{"compound": "Pb2Sc2O5", "space_group": "#12", "method": "DFT-r2SCAN", "volume [A^3/atom]": 16}
{"compound": "TaRhCoPt", "space_group": "Pmmm", "system": "-1% uniaxial strain along [001]", "method": "DFT (LDA)", "volume [A^3/atom]": 13}
{"compound": "Cs2NiRhS4", "space_group": "#13", "system": "-3% axial strain in the [010] direction", "method": "DFT-r2SCAN", "volume [A^3/atom]": 22}
{"compound": "CrNi3", "space_group": "#194", "method": "MEAM (force field)", "remark": "not the ground state", "volume [A^3/atom]": 11}
{"compound": "TlLiZnS2", "space_group": "I-4m2", "method": "PET-MAD-S 1.6 (machine-learned potential)", "volume [A^3/atom]": 21}
{"compound": "Ga4Al2PSb5", "space_group": "P3m1", "system": "+1.5% uniaxial strain along [1-100]", "method": "DFT-PBEsol", "volume [A^3/atom]": 27}
{"compound": "MgGeTeO6", "space_group": "#149", "method": "DFT-PBEsol", "volume [A^3/atom]": 11}
{"compound": "Mg3P2O8", "space_group": "#64", "method": "PET-MAD-S 1.6 (machine-learned potential)", "volume [A^3/atom]": 10, "lab value": "Mg3P2O8 (P21/c): volume 12.18 Å³/atom (diffraction)"}
{"compound": "TaNbRu2Cu4", "space_group": "#25", "method": "DFT-PBEsol", "volume [A^3/atom]": 13}
{"compound": "PtTl2F6", "space_group": "#164", "system": "-3% axial strain in the [1-100] direction", "method": "PET-OMat-S (machine-learned potential)", "volume [A^3/atom]": 18}
{"compound": "Mn5P3", "space_group": "I4/mcm", "method": "MACE-MPA-0 (machine-learned potential)", "volume [A^3/atom]": 11}
{"compound": "Cs5AuO2Te", "space_group": "#123", "system": "-0.75% axial strain in the [001] direction", "method": "DFT-r2SCAN", "volume [A^3/atom]": 39}